CaSe (Fm-3m): calculated and measured properties

Highest zone-center phonon (calculated without LO-TO splitting)
- calculated, LDA: 191.6 cm⁻¹
- measured: 168 cm⁻¹ (single crystal, infrared reflection)

Static dielectric constant
- calculated, LDA: 11.75
- measured: 7.8

Electronic dielectric constant
- calculated, LDA: 6.028
- measured: 5.1 (rock-salt)

Lattice constant a
- calculated, LDA: 5.803 Å
- measured: 5.91 Å (host lattice for dilute Eu2+ doping)
- measured: 5.916 Å (NaCl type, 298 K)